Calculated properties

Calculations on the Mn-Ag compound Mn$_3$Ag$_2$ in I4/mmm, no. 139 with DFT (r2SCAN) yield a bulk modulus of 83 GPa. With DFT (r2SCAN), we obtain for In$_2$NBi in P4/nmm, no. 129 a volume of 21.9 Å³/atom. Calculations on the K-Cu-Bi compound KCu$_4$Bi$_3$ in P4/mmm, no. 123 with hybrid DFT (HSE06) (remark: doubtful: it includes the strain energy of another functional's geometry) yield a formation energy of -0.01 eV/atom. Calculations on GeSn$_{11}$ in P31m, no. 157 with revTPSS yield a density of states within about 0.4 eV of the Fermi level of 0.093 states/eV per atom. With vdW-DF-cx, we obtain for KRuF6 in R-3 (remark: doubtful: it includes the strain energy of another functional's geometry) a formation energy of -2.29 eV/atom. With DFT-LDA, we obtain for C$_{14}$H$_8$S$_2$ in P2$_1$/c, no. 14 a theoretical band gap of 2.46 eV. Experimentally, it has an optical gap of 3.25 eV (powder, absorption edge in diffuse reflectance). With hybrid DFT (HSE06), we obtain for magnesium mercury zinc telluride (MgHg$_2$ZnTe$_4$) in P-4m2, no. 115 (ε_[001] = -0.5%, uniaxial) a theoretical smallest direct gap of 1.136 eV, a hole mass (harmonic mean over directions) of 0.191 m_e, an energy relative to the unstrained cell of 0.073 meV/atom and a uniaxial stress, positive in tension of -0.140 GPa. With DFT (PBEsol), we obtain for Cs2PtC6N6 in P-31m a volume of 25.7 Å³/atom.